orthorhombic HfZrTi2As2 (space group Cmcm) by HSEsol => calculated energy gap 0.00 eV
monoclinic Sr2Bi2O2S3(010) surface (space group C2/m), film thickness 7.9 Å by r²SCAN => calculated energy gap 2.26 eV
Lu2Pt (space group Pnma) by HSE => calculated energy gap 0.00 eV
orthorhombic Ta3W2Mo3(100) surface (space group Immm), film thickness 8.0 Å by r2SCAN+SOC => calculated energy gap 0.00 eV
orthorhombic Sc3SiSe2 (space group Immm) by HSE => calculated energy gap 0.00 eV
tetragonal NiAu4Zn3 (space group P4/mmm) by r²SCAN => calculated energy gap 0.00 eV
orthorhombic ScFeO3 (space group Pnma) by HSE => calculated energy gap 2.19 eV
rhombohedral HgZn4Se2Te3(11-20) surface (space group R3m), film thickness 6.3 Å by HISS => calculated energy gap 2.61 eV
orthorhombic Rb2LiVS4 (space group Fddd) by HSE => calculated energy gap 2.68 eV
monoclinic AgAuS2 (space group C2/m) by HSE => calculated energy gap 0.58 eV
orthorhombic gallium monoxide (space group Imm2) by SG4 => calculated energy gap 1.50 eV
ZrPdIn2 (space group P4/mmm), (110) surface, 6.8 Å film by HISS => calculated energy gap 0.00 eV
monoclinic Cu2CdGeSSe3 (space group Cm) by HSE => calculated energy gap 1.07 eV
orthorhombic Ga3NAsSb(100) surface (space group Imm2), film thickness 5.6 Å by r²SCAN (remark: doubtful: the gap is so narrow that the bands may be crossed or inverted) => calculated energy gap 0.10 eV
SrPdIn (space group Pnma), (001) surface, 8.5 Å film by HSE => calculated energy gap 0.00 eV
orthorhombic diniobium carbide(010) surface (space group Pnma), film thickness 4.6 Å by r2SCAN+SOC => calculated energy gap 0.00 eV [observed: bulk NbC0.5 (alloy, orthorhombic): band gap = 0 eV (a metal, no gap)]
CdO (space group P63/mmc), (0001) surface, 7.1 Å film by HSE => calculated energy gap 1.72 eV [observed: bulk CdO (Fm-3m): optical gap = 2.5 eV]
tetragonal Mg2ScZn(100) surface (space group I4/mmm), film thickness 9.0 Å by HSE => calculated energy gap 0.00 eV
orthorhombic Au2In2Bi (space group Cmc21) by HISS => calculated energy gap 0.00 eV
tetragonal YCu4P2(001) surface (space group P42/mnm), film thickness 5.6 Å by HISS => calculated energy gap 0.00 eV
monoclinic Mn2Ni4Zn3(110) surface (space group C2/m), film thickness 9.9 Å by HSE => calculated energy gap 0.00 eV
monoclinic Au8Ag3(100) surface (space group C2/m), film thickness 13.2 Å by HSE => calculated energy gap 0.00 eV
trigonal TiSi2C3 (space group P3m1) by r2SCAN+rVV10 => calculated energy gap 1.48 eV
CoPdAu2Sn4 (space group C2/m), (010) surface, 4.1 Å film by HSE => calculated energy gap 0.00 eV
InAl4P2As3 (space group Cm), (010) surface, 8.0 Å film by HISS => calculated energy gap 2.24 eV
Ba2As, (100)-oriented slab, roughly 10 Å in thickness, outermost Ba sites occupied by La by HSE => calculated energy gap 0.00 eV
cubic TaTcIrAl (space group F-43m) by r²SCAN => calculated energy gap 0.00 eV
tetragonal FePt2(001) surface (space group I41/amd), film thickness 5.7 Å by HISS => calculated energy gap 0.00 eV
rhombohedral lutetium oxide(10-11) surface (space group R-3c), film thickness 9.2 Å by HSE03 => calculated energy gap 3.86 eV [observed: bulk Lu2O3 (Ia-3): band gap = 5.5 eV (optical edge)]
monoclinic La8AgCu2(110) surface (space group C2/m), film thickness 5.0 Å by GGA-PBEsol => calculated energy gap 0.00 eV
tetragonal Mg4Bi2N (space group I4/mmm) by LDA => calculated energy gap 0.00 eV
trigonal PtSSe (space group P-3m1), two-dimensional crystal, 3-layer stack by optB88-vdW => calculated energy gap 0.40 eV